First-principles data

Calculations on a (20-1) slab of Sc<sub>2</sub>GdCs<sub>3</sub>O<sub>6</sub> in C2/m with r2SCAN meta-GGA yield a surface energy of 0.23 J/m2.
With r2SCAN meta-GGA, we obtain for a (001) slab of RhRu<sub>2</sub>Ge<sub>3</sub> in P2<sub>1</sub>2<sub>1</sub>2<sub>1</sub> a work function of 4.57 eV.
With DD-RSH-CAM with spin-orbit coupling, we obtain for gurimite (barium orthovanadate) a theoretical band gap of 7.21 eV. In the lab, Ba3V2O8 (R-3m) shows a band gap of 3.57 eV (powder, UV-vis diffuse reflectance).
With r2SCAN+rVV10, we obtain for ZrCr<sub>2</sub>Te<sub>4</sub> in Cm an energy of formation of -0.65 eV/atom.
With r2SCAN meta-GGA, we obtain for RuGe in Pm-3m an energy of formation of -0.21 eV/atom.
Calculations on Ti<sub>15</sub>PbRb<sub>16</sub>O<sub>40</sub> in Cm with r2SCAN+U yield a net moment of 0.00 μB/atom.
Calculations on a (131) slab of Ni<sub>15</sub>YSb<sub>4</sub> in P4/m with RPBE yield an adsorption energy of O by RPBE of -0.67 eV, an adsorption energy of CO by RPBE of -1.80 eV and an adsorption energy of O less that of CO by RPBE of 1.13 eV.
Calculations on the (102) surface of Cs2PdAuI5 in P4/mmm (another cut) with r2SCAN meta-GGA (remark: perhaps lowered by a distortion) yield a surface energy of 0.06 J/m2.
Calculations on a (10-14) slab of Re<sub>3</sub>W<sub>3</sub>V<sub>2</sub>Zr<sub>4</sub> in R-3m with r2SCAN meta-GGA yield a surface energy of 3.06 J/m2.
With r2SCAN+rVV10, we obtain for NiBi<sub>2</sub>O<sub>4</sub> in P4/ncc a density of 8.99 g/cm³, an energy above competing phases of 17 meV/atom and a cohesive energy of 4.35 eV/atom.
With r2SCAN meta-GGA, we obtain for Ti<sub>3</sub>CrN<sub>4</sub> in Pm-3m a net moment of 0.29 μB/atom.
With HSE06 hybrid DFT, we obtain for ReTa<sub>7</sub>Sr<sub>12</sub>O<sub>32</sub> in P1 an energy of formation of -2.96 eV/atom.
Calculations on IrBiKO<sub>6</sub> in Imm2 with r2SCAN meta-GGA yield a density of 6.28 g/cm³, an energy above competing phases of 94 meV/atom and a cohesive energy of 4.00 eV/atom.
With r2SCAN meta-GGA, we obtain for a (100) slab of PbCaSiO<sub>5</sub> in C2/c an ionization energy of 6.81 eV.
With HSE06 hybrid DFT, we obtain for SnSr<sub>4</sub>NaSe<sub>4</sub> in I-4 a theoretical least direct gap of 1.72 eV and a theoretical band gap with spin-orbit coupling of 1.70 eV.
Calculations on Ti<sub>3</sub>AlO<sub>8</sub> in C2/m with r2SCAN+U yield a bulk modulus of 179 GPa.